DFT results

zinc-blende ZnTe, +3% biaxial strain in the (001) plane
functional: Stillinger-Weber (force field)
E(ε) − E(0): 11.37 meV atom⁻¹
mean biaxial stress (tension positive): 2.177 GPa

ordered In0.5Al0.5P [P-4m2], on the lattice of GaAlP2
functional: optB88-vdW
harmonic average of the effective mass of holes over crystal directions: 0.282 m_e

B1 scandium monosulphide
functional: PBEsol
remark: doubtful
electrical resistivity at 300 K: 27.9 μΩ-cm
observed: resistivity 20 μΩ cm (300 K)

B2 caesium chloride
functional: PBEsol
cell parameter a: 4.063 Å
crystal density: 4.169 g/cm^3
average nearest-neighbor distance: 3.518 Å
observed: a = 4.11 Å (CsCl type), density 3.988 g/cm³ (single crystal, 298 K)

Co2P [Fm-3m], on the lattice of Ir2P
functional: PBEsol
mean Fermi speed: 3.465 10⁵ m/s
largest on-site spin moment: 0.000 μB

AlAg [I41/amd]
functional: PBEsol
DOS within ~0.2 eV of EF: 0.353 states/eV per atom
mean Fermi speed: 10.05 10⁵ m/s
unscreened plasma energy averaged over polarisation directions: 8.017 eV
basal-plane Drude plasma energy ħω_p: 8.285 eV
c-axis Drude plasma frequency: 7.452 eV
bulk resistivity × MFP, directional mean: 8.491 10⁻¹⁶ Ω m²

C15 Ni2Ca [Fd-3m]
functional: PET-OMat-S (machine-learned potential)
average volume per atom: 15.4 Å³/atom

L12 scandium trialuminide, on the lattice of ScGa3
functional: WC
DOS within ~0.2 eV of EF: 0.316 states/eV per atom

B1 barium monoselenide
functional: rSCAN
harmonic average of the effective mass of holes over crystal directions: 0.526 m_e

c-boron monophosphide, -1.5% uniaxial strain along [110]
functional: GW (G0W0 from PBE)
theoretical energy gap: 1.74 eV
observed: unstrained BP (F-43m): band gap 2.0 eV (300 K)

Hf2TaN3 [P-6m2]
functional: PBE
DOS within ~0.2 eV of EF: 0.578 states/eV per atom

NaCsS [P4/nmm], at 1.5 GPa
functional: LDA
electron effective mass: 0.59 m_e

InAlN2 [R3m], +1.6% biaxial strain in the (0001) plane
functional: revPBE+D3(BJ)
average volume per atom: 13.1 Å³/atom

CsCl-type AgMg
functional: PBEsol
average volume per atom: 17.7 Å³/atom
observed: volume 17.64 Å³/atom (diffraction)

Ge5Si [P3m1], +0.75% biaxial strain in the (11-20) plane
functional: rev-vdW-DF2
E(ε) − E(0): 1.106 meV atom⁻¹
mean biaxial stress (tension positive): 1.029 GPa

O3-RhNaO2 [R-3m], -4.5% biaxial strain in the (0001) plane
functional: HSE06@PBE
theoretical smallest direct gap: 3.310 eV
observed: unstrained RhNaO2 (R-3m): band gap 1.8 eV (298 K, UV-vis diffuse reflectance)

w-BN [P63mc], -2% biaxial strain in the (10-10) plane
functional: PBEsol
unit-cell edge length c: 4.121 Å
crystal density: 3.629 g/cm^3
average nearest-neighbor distance: 1.540 Å
shortest bond length from B to its first coordination sphere: 1.540 Å
maximum first-shell bond length around boron: 1.557 Å
out-of-plane strain normal to (10-10): 0.447 %
observed: unstrained BN (hexagonal, P63mc): c = 6.661 Å; unstrained BN (wurtzite, P63mc): density 3.48 g/cm³ (300 K)

VWC [I-4m2]
functional: PBEsol
formation enthalpy: -0.23 eV atom⁻¹

bcc elemental potassium
functional: PBE
B0: 4 GPa
observed: bulk modulus 3.2 GPa (isothermal)

beta-Sn [I41/amd], +2.4% biaxial strain in the (001) plane, other dimensions held
functional: PET-OMAD-S (machine-learned potential)
lowest optical-branch frequency at the BZ center (negative for an imaginary mode): 38.36 cm^-1

Ca3PbTe4 [Pm-3m]
functional: PBEsol
remark: doubtful
static relative permittivity: 24.6

Nb2TaCN2 [P-6m2]
functional: r2SCAN
remark: without LO-TO splitting
highest-frequency Γ mode without LO–TO splitting: 657 cm^-1

B2AsSb [P-4m2], -1.5% biaxial strain in the (001) plane
functional: PBEsol
average volume per atom: 15.4 Å³/atom

zinc-blende ZnSe [F-43m], +2% biaxial strain in the (001) plane
functional: PBEsol
B0: 61 GPa
observed: unstrained ZnSe (F-43m): bulk modulus 59.5 GPa

NbSiC2 [P-4m2]
functional: PBEsol
DOS within ~0.2 eV of EF: 0.644 states/eV per atom
mean Fermi speed: 3.428 10⁵ m/s
modulus of rigidity (Hill average): 49.06 GPa
E_VRH: 135.9 GPa
C11: 344.4 GPa
C12: 89.21 GPa

W3Re2 [R-3m]
functional: optB86b-vdW
theoretical energy gap: 0.00 eV

ordered Ga0.5Al0.5N [P3m1]
functional: PBEsol
transverse wave speed cT in a polycrystalline solid: 4.868 km/s
Debye temperature from elastic constants: 725.5 K

HfTaC2 [P-3m1]
functional: PET-OMAD-S (machine-learned potential)
remark: without LO-TO splitting
highest-frequency Γ mode without LO–TO splitting: 646 cm^-1

wurtzite cadmium(II) selenide, at 1 GPa
functional: HSE06@PBE
theoretical smallest direct gap: 1.481 eV
observed: CdSe (P63mc) at ambient pressure: band gap 1.74 eV (300 K)

alpha-Zr2N2S, +2% biaxial strain in the (0001) plane, other dimensions held
functional: LDA
electron effective mass: 0.44 m_e

PbGeO4 [I41md]
functional: PET-OMAD-S (machine-learned potential)
max. Γ phonon freq. (computed cell): 729.3 cm^-1

TaVB2 [P-6m2]
functional: PBEsol
average volume per atom: 13.1 Å³/atom